Computed values

[PBE0] tetragonal Ag2KPS4 (space group I-42m), in the KAg2SbS4 lattice: computed lowest direct band-gap energy E_dir = 3.435 eV
[r2SCAN] orthorhombic indium(II) sulfide (space group Pnnm), initial space group P21/c (remark: doubtful): unit-cell parameter a = 4.715 Å; vs measured: a = 4.443, b = 10.642, c = 3.94 Å (diffraction, on the paper's own axes)
[PET-OMat-S (machine-learned potential)] tetragonal LaO2STi (space group P4/mmm): mean atomic volume = 15.4 Å³ per atom
[PBEsol] monoclinic Al2GaGdO6 (space group Cm), in the InGaAl2O6 lattice: average nearest-neighbour interatomic distance = 1.850 Å, average nearest-neighbor distance at the 4-coordinate Gd site = 2.056 Å
[LDA] orthorhombic FeMnNiPd (space group Pmm2): magnetic moment per atom = 1.30 Bohr magnetons per atom
[rev-vdW-DF2] WMo3Se2Te6 (space group Cm): formation energy = -0.30 eV per atom
[PBE] GeSnO4 (space group Cmmm): computed E_g = 0.71 eV
[PBEsol] tetragonal Ga2GeSnTi2 (space group P4mm), -1% axial strain in the [110] direction: average lateral strain = 0.162 %
[PBE+D3(BJ)] rhombohedral AsClHg2 (space group R3m): density = 6.989 g/cm³, average nearest-neighbour interatomic distance = 2.637 Å, unit-cell parameter a = 4.482 Å, c = 20.96 Å, average nearest-neighbor distance at the 4-coordinate Cl site = 2.916 Å
[PBE] Zn3As2 (space group Ia-3), +2% biaxial strain in the (001) plane: computed E_g = 0.00 eV; vs measured: unstrained Zn3As2 (α): band gap 0.93 eV (298 K)
[SevenNet-l3i5 (machine-learned potential)] trigonal AlGaNP (space group P3m1): formation energy = -0.45 eV per atom
[LDA] chalcopyrite magnesium silicon nitride: relative energy vs. the Pna21 polymorph = 28.87 meV/atom